First-principles data

Calculations on tetragonal Ag₂TlAlS₄ (space group I4̄) with MACE-MPA-0+D3(BJ) (machine-learned potential) yield a V/N of 22.9 A^3/atom.

Calculations on orthorhombic Sc₂ZrO (space group Cmmm) with MACE-MPA-0 (machine-learned potential) yield a V/N of 17.5 A^3/atom.

With DFT-r2SCAN, we obtain for B1 TiO a V/N of 9.7 A^3/atom. As measured, TiO (Fm-3m) has a volume of 9.11 Å³/atom (diffraction).

With DFT-r2SCAN, we obtain for orthorhombic V₃GeO₈ (space group Immm) a V/N of 9.7 A^3/atom.

With DFT-r2SCAN, we obtain for tetragonal Mg₄Ga₂N (space group I4₁/amd) a V/N of 16.1 A^3/atom.

With SevenNet-0 (machine-learned potential), we obtain for orthorhombic Rb₃AuSn₄ (space group Pmmn) a V/N of 40.6 A^3/atom.

Calculations on Rb5Cl4I (space group C2/m) with DFT-r2SCAN yield a V/N of 38.8 A^3/atom.

Calculations on YRu2BP (space group Cmcm) with DFT-PBEsol yield a V/N of 14.7 A^3/atom.

Calculations on orthorhombic Ta₅Pd (space group Cmmm) with MACE-MPA-0 (machine-learned potential) yield a V/N of 17.7 A^3/atom.

Calculations on monoclinic Ni₃PdAu₃In₂ (space group Cm) with HSEsol yield a V/N of 14.9 A^3/atom.

With DFT-r2SCAN, we obtain for orthorhombic CaCu₄SbAs (space group Cmmm) a V/N of 16.8 A^3/atom.

Calculations on rhombohedral Ti₂In₂P (space group R3̄m) with PET-OMAD-S (machine-learned potential) yield a V/N of 19.4 A^3/atom.